Calculated properties

monoclinic Hf1 N2 O1 Zr1 (Cm, No. 8) (+1.5% biaxial strain parallel to (010)) was studied in r2SCAN, where its a equals 13.89 Å, its b equals 3.233 Å, its lattice parameter c equals 8.304 Å, its density equals 8.527 g/cc, its mean distance to the closest neighbouring atom equals 2.139 Å and its shortest center-to-vertex distance in the Hf coordination polyhedron equals 2.058 Å.
Within PBE, rhombohedral C1 N3 Zr6 (R3, No. 146) (ε_[0001] = +1.5%, uniaxial) is found to have a cell volume per atom of 14.9 Å³ per atom.
monoclinic Hf1 O8 V3 (Pm, No. 6) was studied in LDA+U, where its net spin moment equals 0.25 μB/atom.
rhombohedral Co3 Cu1 Ta1 W1 (R3m, No. 160) (+0.5% biaxial strain parallel to (0001)) was studied in MACE-MPA-0 (machine-learned potential), where its strain energy equals 0.759 meV atom⁻¹ and its half-trace of the in-plane stress tensor (compression negative) equals 1.871 GPa.
Within PBEsol, tetragonal Ni1 W1 (P4/mmm, No. 123) is found to have a mean density of states in a window of roughly ±0.2 eV centred on E$_F$ of 0.907 states/eV per atom, an average Fermi velocity of 4.214 10⁵ m/s, a G$_{Hill}$ of 112.5 GPa, an E$_{VRH}$ of 298.3 GPa, a C$_{11}$ of 522.5 GPa and a C$_{12}$ of 131.9 GPa.
Within PBEsol, LiLa4AuO8 (Cmmm) (+4.5% uniaxial strain along [001], other dimensions held) is found to have a theoretical band gap of 1.70 eV.
cubic Ge1 Ti1 (F$\bar{4}$3m, No. 216) (cell parameters taken from SnGe) was studied in PBE (remark: without LO-TO splitting), where its top zone-centre optical mode equals 183 cm⁻¹.
tetragonal ordered PbS$_{0.2}$Te$_{0.8}$ (I4/mmm, No. 139) was studied in GFN1-xTB (tight binding), where its cell volume per atom equals 28.7 Å³ per atom.
Within r2SCAN, hexagonal Al1 Bi2 Cu12 Zn1 (P$\bar{6}$m2, No. 187) is found to have a mean density of states in a window of roughly ±0.4 eV centred on E$_F$ of 0.300 states/eV per atom.
TiPtPd2Ge2 (P2/m) was studied in PET-OMAD-S (machine-learned potential), where its incompressibility equals 161 GPa.
Within HSE06@PBE, a sheet of MoTe4Br (-1% uniaxial strain in its plane, at right angles to a shortest lattice vector) is found to have an electron affinity (EA) of 3.87 eV.
Within HSE06, monoclinic Fe$_3$Se$_4$ (C2/m, No. 12) ((010)-layered antiferromagnetic order) is found to have a largest local magnetic moment (spin contribution) of 3.127 Bohr magnetons. In experiments on Fe3Se4 (C2/m), the ordered moment is 2.89 μB (for Fe, on one of the two iron sites, at 4.2 K, by neutron diffraction).
Within PBE, cubic CsO$_4$Cl (F$\bar{4}$3m, No. 216) (ε_[110] = -1%, uniaxial) is found to have a cell volume per atom of 22.0 Å³ per atom. When unstrained CsO4Cl (F-43m) is measured, the volume is 21.01 Å³/atom (diffraction).
Within PET-OMAD-S (machine-learned potential), tetragonal Cu1 Se2 Tl1 (I$\bar{4}$2d, No. 122) (-1.5% biaxial strain parallel to (110)) is found to have a cell volume per atom of 24.7 Å³ per atom. When unstrained Cu1 Se2 Tl1 (I-42d) is measured, the volume is 24.81 Å³/atom (diffraction).
Within PBEsol, M'-type GdTaO$_4$ (+1.5% biaxial strain parallel to (100)) is found to have a largest local magnetic moment (spin contribution) of 6.785 Bohr magnetons, a strain energy of 4.086 meV atom⁻¹ and a half-trace of the in-plane stress tensor (compression negative) of 3.741 GPa.
CdHgZnTe3 (P3m1) was studied in r2SCAN, where its theoretical min. direct gap equals 0.431 eV.
PbF4 (I4/mmm) (at 8 GPa) was studied in HSEsol, where its theoretical band gap equals 3.67 eV.
Within PBE, rhombohedral Ca1 Fe4 O8 Zn1 (R3m, No. 160) (ε_[1$\bar{1}$00] = -3%, uniaxial) (remark: doubtful: the cells may differ in a second way, such as a distortion that only some of them made, so their differences needn't come from the stated change) is found to have a net spin moment of 0.57 μB/atom.
orthorhombic Hf1 O8 Ti1 W2 (Cmm2, No. 35) (+1.5% biaxial strain parallel to (001)) was studied in revPBE, where its theoretical band gap equals 0.00 eV.
Within PBE, orthorhombic Al8 Co3 Ni5 (Pmmm, No. 47) is found to have a net spin moment of 0.10 μB/atom.
monoclinic Ge1 Hf1 O8 Si2 (Pm, No. 6) was studied in PBEsol, where its hole effective mass m$_h$* harmonically averaged over directions equals 1.610 m₀.
Within PBEsol, cubic Cs2 I6 Li1 Sb1 (Fm$\bar{3}$m, No. 225) (under an applied pressure of 3 GPa) (remark: without LO-TO splitting) is found to have a top zone-centre optical mode of 288 cm⁻¹.
trigonal In3 N1 P2 (P3m1, No. 156) was studied in PBEsol, where its cell volume per atom equals 21.8 Å³ per atom.
Within SCAN, monoclinic As5 Ga1 In5 N1 (Cm, No. 8) (ε_[001] = +1.5%, uniaxial) is found to have a strain energy of 0.890 meV atom⁻¹ and a uniaxial normal stress (compression negative) of 0.884 GPa.